Computed values

We ran HSE12s on the (10-10) surface of Ti6ZnAs2 [P-62m] (11.9 Å film) and found that its calculated E_gap is 0.00 eV.
We ran DFT-HSE06 on a Ni4 Pt1(110) slab [#87] (8.0 Å thick film) and found that its calculated E_gap is 0.00 eV.
When a Cu1 La1 Pd1 Y1(110) slab [#216] (10.0 Å thick film) is calculated with DFT-HSE06, the calculated E_gap is 0.00 eV.
We ran HSEsol on SrBiO2Cl [P21/m] and found that its calculated E_gap is 4.65 eV. When SrBiO2Cl (Cmcm) is measured, the band gap is 3.5 eV (powder).
When Au2 C1 Ti2 [#166] is calculated with DFT-HSE06, the calculated E_gap is 0.00 eV.
We ran DFT-r2SCAN on an O4 Ti1 W1(100) slab [#18] (11.6 Å thick film) and found that its calculated E_gap is 0.00 eV.
When a Pb3 S3 Se2 Sn2(110) slab [#107] (11.8 Å thick film) is calculated with DFT-HSE06, the calculated E_gap is 1.69 eV.
When the (110) surface of RhAuCuZn [F-43m] (4.3 Å film) is calculated with DFT-HSE06, the calculated E_gap is 0.00 eV.
We ran DFT-HSE06 on the (100) surface of RuSbAs [P21/c] (10.8 Å film) and found that its calculated E_gap is 0.00 eV.
We ran HISS on Gd2CuPtAl8Ge4 [C2/m] and found that its calculated E_gap is 0.00 eV.
We ran DFT-HSE06 on Ti2Ru3Ni2Al3 [P4mm] and found that its calculated E_gap is 0.00 eV.
When the (10-10) surface of Ca2Pd6As3 [P-62m] (6.3 Å film) is calculated with rev-vdW-DF2, the calculated E_gap is 0.00 eV.
We ran DFT-HSE06 on a F6 In1 Ni1(101̄0) slab [#148] (5.8 Å thick film) (remark: doubtful: the cells may be in different spin or electronic states, so their differences needn't come from the stated change) and found that its calculated E_gap is 2.72 eV.
We ran DFT-HSE06 on a (10-10) film of Y3PtIn3Sn2 (about 13 Å thick (on the ordered crystal's own axes), with Ge for the outermost Sn) and found that its calculated E_gap is 0.00 eV.
We ran DFT-HSE06 on Ga1 Y1 [#63] and found that its calculated E_gap is 0.00 eV.
When Be1 Mg1 Te4 Zn2 [#156] is calculated with DFT-HSE06, the calculated E_gap is 2.58 eV.
We ran DFT-HSE06 on the (110) surface of Hf2Nb2Zn [I4/mmm] (9.4 Å film) and found that its calculated E_gap is 0.00 eV.
We ran r2SCAN+rVV10 on a sheet of At2Br [C2] (4 layers) and found that its calculated E_gap is 1.03 eV.
We ran DFT-HSE06 on P3 Pd2 Pt2 Sr2 [#119] and found that its calculated E_gap is 0.00 eV.
When an As1 Co1 O4(110) slab [#74] (8.0 Å thick film) is calculated with HSE12, the calculated E_gap is 4.19 eV.
When C3 Sc2 W2 [#12] is calculated with OFR2, the calculated E_gap is 0.00 eV.
We ran DFT-HSE06 on a (110)-oriented film of Cu2 La1 Sb1 Sn1 (film thickness ca. 9 Å, Miller indices {100} referred to the underlying tetragonal lattice) and found that its calculated E_gap is 0.00 eV.
When an As1 Ba1 Ge1(112̄0) slab [#187] (4.6 Å thick film) is calculated with DFT-r2SCAN, the calculated E_gap is 0.00 eV.
When Cs1 I3 K2 [#139] is calculated with r2SCAN+D4, the calculated E_gap is 4.47 eV.
When an At2 Cl2 Cs2 Pb1(100) slab [#139] (11.3 Å thick film) is calculated with HSEsol, the calculated E_gap is 3.23 eV.
We ran DFT-r2SCAN on Ta4VPd [Amm2] and found that its calculated E_gap is 0.00 eV.
When Ga2 O7 Si2 [#14] is calculated with HSEsol, the calculated E_gap is 5.71 eV.
When a Bi2 Ca1 O6(112̄0) slab [#162] (5.5 Å thick film) is calculated with DFT-HSE06, the calculated E_gap is 2.45 eV.
When a Co1 Sc2 Si2(100) slab [#127] (9.1 Å thick film) is calculated with DFT-HSE06, the calculated E_gap is 0.00 eV.
When a Ca1 Si1 Sr1(110) slab [#216] (7.8 Å thick film) is calculated with GW (G0W0 from r2SCAN), the calculated E_gap is 0.79 eV.
We ran WC on a (112̄0)-oriented film of Hg2 La1 (with a thickness of about 8 Å) and found that its calculated E_gap is 0.00 eV.
When a Br1 Eu2 P1(112̄0) slab [#166] (6.3 Å thick film) is calculated with DFT-HSE06 (remark: doubtful), the calculated E_gap is 0.56 eV.